First-principles data

Co3Ti3Ge2Si (P-62m) / PET-OMat-S (machine-learned potential) / frequency of the lowest Γ-point optical mode (negative values denote imaginary frequencies) 40.56 cm-1
KAsHf2O6 (Amm2), at 9 GPa / r2SCAN / mean atomic volume 13.0 Å³ per atom
Sn2PSe2 (R-3m) / r2SCAN+D3(BJ) / mean atomic volume 24.3 Å³ per atom
Hf2Re3Fe (R-3m) / MACE-MPA-0 (machine-learned potential) / ΔHf -0.35 eV/atom
TmCsTe2 (R-3m) / MACE-MPA-0 (machine-learned potential) (remark: without LO-TO splitting) / highest Γ-point phonon frequency 138 cm-1
Fe8RuNi (P3m1) / PET-OMat-S (machine-learned potential) / Hill shear modulus 121.9 GPa / aggregate Young's modulus Y (VRH) 285.9 GPa / second-order elastic constant C11 342.9 GPa / second-order elastic constant C12 94.19 GPa / second-order elastic constant C13 32.83 GPa / second-order elastic constant C33 314.1 GPa
AlCuRu2 (P4/mmm) / r2SCAN / bulk modulus 232 GPa
indium antimonate (Cmmm) / HSE06 / calculated energy band gap 2.42 eV
ordered CsCd0.5Zn0.5F3 (Fm-3m) / PET-MAD-S 1.6 (machine-learned potential) (remark: without LO-TO splitting) / highest Γ-point phonon frequency 455 cm-1
Rb2SBr4 (I4/mmm) / r2SCAN / ΔHf -1.23 eV/atom
HgGeBi2 (I-42d), -1.6% uniaxial strain along [110] / PBEsol / calculated energy band gap 0.00 eV
W3TaSe8 (P-6m2) / rev-vdW-DF2 / mean atomic volume 21.0 Å³ per atom
SnIn3Mg4 (P4/mmm) / TPSS / mean atomic volume 23.2 Å³ per atom
B5NPAs3 (Imm2) / r2SCAN / calculated energy band gap 0.60 eV
CaPAsO6 (P312), same cell size and shape as CaSbAsO6 / HSE06 (remark: doubtful) / directional harmonic mean hole mass ⟨1/mh*⟩⁻¹ 4.722 m_e
C32H22O2 (P21/c), at 2 GPa / r2SCAN+rVV10 / directional harmonic mean hole mass ⟨1/mh*⟩⁻¹ 0.669 m_e
PbCo2V (Fm-3m) / HSE06 (remark: doubtful: the cell isn't fully relaxed) / magnetic moment per atom 0.94 Bohr magnetons per atom
SrLaAgSe3 (C2/m), +1.5% biaxial strain in the (010) plane, other dimensions held / r2SCAN / strain energy 3.883 meV atom⁻¹ / mean in-plane stress (negative in compression) 1.502 GPa
Cu2Nb (Immm) / LDA (remark: without LO-TO splitting) / highest Γ-point phonon frequency 249 cm-1
Ga2S2Te (R-3m) / LDA / ΔHf -0.56 eV/atom
Al2IBr (C2/m), on the lattice of Ga2IBr / evGW@r2SCAN / calculated Eg (direct) 1.997 eV
NiAs-type niobium(II) sulfide, +3% uniaxial deformation along [1-100] / PET-MAD-S 1.6 (machine-learned potential) / mean atomic volume 15.8 Å³ per atom; vs expt.: unstrained NbS (P63/mmc): volume 15.42 Å³/atom (diffraction)
NiCoRu6Mo4 (Cm) / r2SCAN / mean atomic volume 13.7 Å³ per atom
L12 Pd3Ti (Pm-3m), under biaxial strain of -1.2% in the (111) plane / MEAM (force field) / frequency of the lowest Γ-point optical mode (negative values denote imaginary frequencies) 135.2 cm-1
α-krypton(II) fluoride, at 2 GPa / DD-r2SCANH / calculated Eg (direct) 7.959 eV
La2SbSe (Fd-3m), under biaxial strain of -1.2% in the (001) plane / PBEsol / mean atomic volume 29.7 Å³ per atom
ScCrO4 (I41/amd), spins alternating (001) planes / OFR2 / magnetic moment per atom 0.00 Bohr magnetons per atom
BaLi2HfSe4 (I-42m) / HSE06 / calculated energy band gap 3.26 eV
VZrPbSrO6 (F-43m), same cell size and shape as SrCaZrVO6 / r2SCAN / magnetic moment per atom 0.10 Bohr magnetons per atom
CrInTe4 (P2/m), -1.5% uniaxial strain along [010] / HSE06 / maximum local spin moment 3.358 μ_B / tension-positive uniaxial stress -1.173 GPa
AuZr4C2As (P-6m2) / PBEsol / mean density of states in a window of roughly ±0.2 eV centred on EF 0.538 states/eV per atom
CH4N2Se (P4/nmm), at 0.5 GPa / HSE06+D3 / calculated energy band gap 4.78 eV